Task: estimate the DFT (PBEsol) result for MnAl6 (Cmcm).
Answer: length of lattice vector a 7.486 Å, b-axis lattice constant 6.421 Å and c 8.750 Å
Measurements on MnAl6 (Cmcm) find a = 7.552, b = 6.498, c = 8.87 Å (on the paper's own axes).

Task: estimate the DFT (PBE) result for CuAl2-type AgIn2.
Answer: length of lattice vector a 6.938 Å and c 5.814 Å
Experimentally, it has a = 6.881, c = 5.62 Å (diffraction).

Q: What does DFT (PBEsol) give for a Si-for-Ge substitution in Ag2 Ge1 Li4 Zn1 (R3m) (site fraction 1/4)?
A: The length of lattice vector a is 4.362 Å, the c is 21.37 Å, the mean distance between the dopant and its 8 nearest neighbours is 2.630 Å and the relative change in volume per atom is -0.718 %.

Task: estimate the DFT (r2SCAN) result for Cu substituting for Zr in HfZrO4 (I41/a) (1 in 4).
Answer: length of lattice vector a 5.048 Å, c 10.38 Å, mean distance between the dopant and its 4 nearest neighbours 1.947 Å and relative change in volume per atom -1.044 %

Q: What does DFT (r2SCAN) give for Si4 Ta1 Ti1 (Amm2)?
A: The length of lattice vector a is 3.577 Å, the b-axis lattice constant is 3.533 Å and the c is 13.72 Å.

Task: estimate the DFT (PBE) result for an In-for-Sn substitution in inverse spinel magnesium orthostannate (Imma) (site fraction 1/4).
Answer: length of lattice vector a 6.115 Å, b-axis lattice constant 6.318 Å, c 8.717 Å, mean distance between the dopant and its 6 nearest neighbours 2.178 Å and relative change in volume per atom 0.627 %

Task: estimate the DFT (PBE) result for B2 In1 N3 (Cm).
Answer: length of lattice vector a 4.808 Å, b-axis lattice constant 8.255 Å, c 3.576 Å, volumetric mass density 4.470 g/cc, average nearest-neighbor distance ⟨dNN⟩ 1.570 Å and mean In–neighbor distance (4 nearest neighbors) 2.155 Å

Q: What does DFT (PBEsol) give for Bi2 In1 Tl1 (Pmma)?
A: The length of lattice vector a is 4.826 Å, the b-axis lattice constant is 5.043 Å, the c is 9.616 Å, the volumetric mass density is 10.46 g/cc, the average nearest-neighbor distance ⟨dNN⟩ is 3.387 Å and the shortest interatomic distance is 3.367 Å.

Q: What does DFT (PBEsol) give for Ga4 Ni1 Zn1 (C2/m)?
A: The length of lattice vector a is 7.063 Å, the b-axis lattice constant is 4.056 Å, the c is 7.147 Å, the volumetric mass density is 6.943 g/cc, the average nearest-neighbor distance ⟨dNN⟩ is 2.428 Å and the conventional-cell β is 109.7 °.

Q: What does DFT (PBE) give for Al1 As5 Ga5 P1 (Pm)?
A: The length of lattice vector a is 6.982 Å, the b-axis lattice constant is 4.037 Å and the c is 9.876 Å.

Q: What does DFT (LDA) give for Co2 Mn1 Ti1 (Fm-3m)?
A: The length of lattice vector a is 5.677 Å.

Task: estimate the DFT (PBEsol) result for rock salt lithium chloride.
Answer: length of lattice vector a 5.061 Å, volumetric mass density 2.172 g/cc, average nearest-neighbor distance ⟨dNN⟩ 2.530 Å and mean Cl–neighbor distance (6 nearest neighbors) 2.530 Å
As measured, it has a = 5.14 Å (298 K) and a density of 2.07 g/cm³ (theoretical density).

Task: estimate the PBE+D3(BJ) result for a Nb-for-Zr substitution in Hf1 Se6 Zr2 (P-3m1) (doped with 25% niobium).
Answer: length of lattice vector a 3.688 Å, c 18.11 Å, mean distance between the dopant and its 6 nearest neighbours 2.643 Å and relative change in volume per atom -2.524 %

Task: estimate the DFT (PBE) result for a Re-for-Ru substitution in FeSi-type ruthenium monosilicide (doped with 6.25% rhenium).
Answer: length of lattice vector a 4.739 Å, mean distance between the dopant and its 13 nearest neighbours 2.719 Å and relative change in volume per atom 0.355 %

Q: What does DFT (PBE) give for B2 Mo3 (P4/mbm)?
A: The length of lattice vector a is 6.027 Å, the c is 3.162 Å, the volumetric mass density is 8.949 g/cc, the average nearest-neighbor distance ⟨dNN⟩ is 2.201 Å and the shortest interatomic distance is 1.922 Å.
Experiment gives B2 Mo3 (P4/mbm) a = 6, c = 3.15 Å (U3Si2 type) and a density of 9 g/cm³ (tetragonal).

Q: What does PBE+D3(BJ) give for an In-for-Mo substitution (next to 2 Se and 4 Te) in Mo1 Se1 Te1 (Pmma) (site fraction 1/8)?
A: The length of lattice vector a is 13.48 Å, the b-axis lattice constant is 3.354 Å, the c is 5.963 Å, the mean distance between the dopant and its 6 nearest neighbours is 2.861 Å and the relative change in volume per atom is 2.574 %.

Q: What does DFT (PBEsol) give for ferric oxide (R-3c)?
A: The length of lattice vector a is 4.698 Å and the c is 13.19 Å.

Q: What does DFT (PBE) give for a Sb-for-Sn substitution (next to 5 S and 1 Se) in S3 Se1 Sn2 (Ima2) (site fraction 1/8)?
A: The length of lattice vector a is 7.614 Å, the b-axis lattice constant is 10.65 Å, the c is 7.519 Å, the mean distance between the dopant and its 6 nearest neighbours is 2.687 Å and the relative change in volume per atom is 0.228 %.

Q: What does DFT (PBE) give for lithium nickel oxide (I4_1/amd)?
A: The length of lattice vector a is 4.008 Å and the c is 8.326 Å.

Q: What does DFT (PBE) give for C2 Si1 Sn1 (P3m1)?
A: The length of lattice vector a is 3.347 Å, the c is 11.03 Å, the volumetric mass density is 5.302 g/cc, the average nearest-neighbor distance ⟨dNN⟩ is 1.987 Å and the shortest interatomic distance is 1.872 Å.

Task: estimate the DFT (PBEsol) result for ZrTiGe2Si2 (C2).
Answer: length of lattice vector a 5.017 Å, b-axis lattice constant 8.575 Å, c 5.077 Å, volumetric mass density 5.948 g/cc, average nearest-neighbor distance ⟨dNN⟩ 2.628 Å and conventional-cell β 119.5 °

Task: estimate the DFT (PBE) result for As2 Ba1 Cr2 (I4/mmm) (remark: not the ground state).
Answer: length of lattice vector a 4.114 Å, c 13.00 Å, volumetric mass density 5.904 g/cc, average nearest-neighbor distance ⟨dNN⟩ 2.659 Å and shortest interatomic distance 2.453 Å
Experimentally, it has a = 3.967, c = 13.621 Å (Guinier powder XRD).

Q: What does PBE+D3(BJ) give for a Cl-for-Se substitution (site 1 of 3) in Se3 Te1 W2 (P-3m1) (site fraction 1/18)?
A: The length of lattice vector a is 3.328 Å, the c is 26.03 Å, the mean distance between the dopant and its 3 nearest neighbours is 2.514 Å and the relative change in volume per atom is -0.454 %.

Task: estimate the PBE+D3(BJ) result for 2H-tantalum disulfide.
Answer: length of lattice vector a 3.300 Å, c 11.74 Å, volumetric mass density 7.351 g/cc, average nearest-neighbor distance ⟨dNN⟩ 2.467 Å and average spacing between neighboring layers 5.869 Å
In experiments on TaS2 (P63/mmc), a = 3.34 Å (2H) and the density is 6.86 g/cm³ (hexagonal).